crystal; symmetry; case; experimental value; functional; remark; E_form [eV atom⁻¹]
A15 Mo3Al; Pm-3n; -; -; BLYP; -; -0.23
phenacite-type Li₂MoO₄; -; -; formation enthalpy = -363.36 kcal/mol (298 K); r²SCAN; -; -2.32
sulvanite Cu3VS4; P-43m; -; -; GGA-PBEsol; -; -0.63
tetragonal BaC₂; I4/mmm; -; formation enthalpy = -18 kcal/mol (298 K); SCAN; -; -0.06
rutile SnO2; P42/mnm; -; formation enthalpy = -580.7 kJ/mol (tetragonal, 298 K); PET-OMATPES (a learned potential that was trained on r²SCAN), at its own relaxed structure and not DFT's; -; -1.85
triclinic Pb₂V₂O₅(SeO₃)₂; P-1; -; -; PBE+U; -; -1.76
rutile CrO₂; -; -; formation enthalpy = -599 kJ/mol (298 K, thermochemical tables); PBE+D3; -; -1.92
monoclinic CaB₄O₇; P2₁/c; -; formation enthalpy = -3360.3 kJ/mol (single crystal, 298 K); rVV10; -; -2.73
monoclinic InCl₃; C2/m; -; formation enthalpy = -128.4 kcal/mol, or -1.392 eV/atom (298 K); r²SCAN0; -; -1.43
orthorhombic CsLu₇S₁₁; Cmce; -; -; PBE+D3; -; -2.07
pyrite-type SiP₂; -; -; -; BLYP; -; 0.05
Tl3VS4; I-43m; -; -; rev-vdW-DF2; -; -0.65
L12 ScAl3; Pm-3m; -; formation enthalpy = -174 kJ/mol (L12 ordered cubic, 300 K); HSE; -; -0.49
NaLiHSiB3O8; P21/c; -; -; r²SCAN; -; -2.51
antifluorite K₂O; -; -; formation enthalpy = -361.5 kJ/mol (298 K); HSE; -; -0.97
NaCl-type ThS; -; -; formation enthalpy = -395.4 kJ/mol (298.15 K); revPBE; -; -1.76
alpha-BaZn₂As₂; Pnma; -; -; SCAN; -; -0.78
hexagonal CaZnOS; P6₃mc; -; -; r²SCANh; -; -2.12
rhombohedral TiF₃; R-3c; -; formation enthalpy = -335.2 kcal/mol (298 K); MACE-MPA-0 (a learned potential that was trained on PBE), at its own relaxed structure and not DFT's; in space group Pm-3m; -3.32
tetragonal CaWO₄; -; -; formation enthalpy = -1645.2 kJ/mol (scheelite, 298.15 K); HSE06+D3; -; -2.68
B2 HfRh; -; based on the r2SCAN crystal structure; formation enthalpy = -191.6 kJ/mol (experimental value quoted from Topor and Kleppa); RPA; -; -0.84
orthorhombic MgCr₂O₄; Cmcm; -; MgCr2O4 (picrochromite, Fd-3m): formation enthalpy = -1783.6 kJ/mol (298.15 K); HSEsol; -; -2.53
monoclinic Na₃AlF₆; P2₁/c; -; formation enthalpy = -3309.5 kJ/mol, or -3.4301 eV/atom (cryolite, 298 K); rVV10; -; -3.28
cubic SrB₆; Pm-3m; -; formation enthalpy = -50.4 kcal/mol (298 K); SCAN; -; -0.50